ZrIrAl (space group P-62m); r2SCAN meta-GGA; average volume per atom: 17.4 Å³ per atom
Ba6AgSe2I3 (space group C2/m); r²SCAN+rVV10; average volume per atom: 40.3 Å³ per atom
Ca2PdCu3As4 (space group P-4m2); r2SCAN meta-GGA; average volume per atom: 18.0 Å³ per atom
Ac2OS2 (space group P21/c); r2SCAN meta-GGA; average volume per atom: 25.2 Å³ per atom
CsTl2SbO4 (space group Pmn21); r²SCAN+rVV10; average volume per atom: 23.5 Å³ per atom
NaCa3(CO3)4 (space group R32); r2SCAN meta-GGA; average volume per atom: 12.9 Å³ per atom
TiPN3 (space group P-1); r2SCAN meta-GGA; average volume per atom: 9.8 Å³ per atom
MnH2C6O4S (space group C2/c); r²SCAN+rVV10; average volume per atom: 12.1 Å³ per atom [measured: volume = 12.57 Å³/atom (296 K, diffraction)]
Hf2N (space group I41/amd); r2SCAN meta-GGA; average volume per atom: 15.5 Å³ per atom
RbCuIn2Br8 (space group R-3); r²SCAN+rVV10; average volume per atom: 31.0 Å³ per atom
Sc6Co2Ir (space group Immm); r2SCAN meta-GGA; average volume per atom: 18.7 Å³ per atom
LiPd2O4 (space group Imma); r2SCAN meta-GGA; average volume per atom: 11.4 Å³ per atom